{"formula": "Ba2 Sb2 Zn1", "sg": "Ibam", "case": "-1% equibiaxial strain in (001)", "xc": "PBEsol", "unit cell dimension a [Å]": 7.063, "length of lattice vector b [Å]": 13.91, "c-axis length [Å]": 6.940, "mass density [g/cm3]": 5.687, "mean distance to the closest neighbouring atom [Å]": 2.972, "minimum distance from Zn to its nearest neighbors [Å]": 2.749, "experiment": "Ba2 Sb2 Zn1 (Ibam): a = 7.192, b = 14.133, c = 6.96 Å (200 K, diffraction, on the paper's own axes)"}
{"formula": "Na2TaNbO6", "sg": "R-3", "xc": "HSE06@PBE", "calculated lowest direct bandgap [eV]": 4.229}
{"formula": "Li1 O6 Ti1 V2", "sg": "Cm", "xc": "rev-vdW-DF2", "magnetic moment per atom [μ_B/atom]": 0.30}
{"formula": "La4 O9 Y2", "sg": "R3", "case": "-0.5% equibiaxial strain in (0001)", "xc": "MACE-MPA-0 (machine-learned potential)", "minimum optical phonon frequency ω_min at the Γ point (imaginary modes negative) [cm^-1]": 80.72}
{"formula": "zinc-blende GaP", "case": "[110] axis strained uniaxially by -1%", "xc": "LDA", "mean atomic volume [Å³ per atom]": 19.8, "experiment": "unstrained GaP (F-43m): volume 20.24 Å³/atom (diffraction)"}
{"formula": "CaNiGeH", "sg": "P4/nmm", "case": "+1% biaxial strain in the (100) plane", "xc": "PBEsol", "calculated bandgap [eV]": 0.00}
{"formula": "C4 Cr1 Ti2 Zr1", "sg": "C2/m", "case": "-0.5% equibiaxial strain in (001)", "xc": "PBEsol", "mean atomic volume [Å³ per atom]": 10.1}
{"formula": "CoCuGe2", "sg": "Pnnm", "xc": "PET-OMat-S (machine-learned potential)", "incompressibility [GPa]": 126}
{"formula": "InTe", "case": "sheet", "xc": "HSE06@PBE", "E_vac − E_VBM [eV]": 5.34}
{"formula": "CdGa2S4", "sg": "Fd-3m", "xc": "optB88-vdW", "mean atomic volume [Å³ per atom]": 21.0, "experiment": "CdGa2S4 (I-4): volume 22.37 Å³/atom (diffraction)"}
{"formula": "Bi1 In1 Se3", "case": "two-dimensional crystal", "xc": "CHGNet 0.3.0 (machine-learned potential)", "remark": "without LO-TO splitting", "highest phonon wavenumber at q = 0 (without LO–TO splitting) [cm^-1]": 139}
{"formula": "Cl3 Cs1 Cu2", "sg": "Cmcm", "xc": "r2SCAN", "electron band mass [m_0]": 0.43}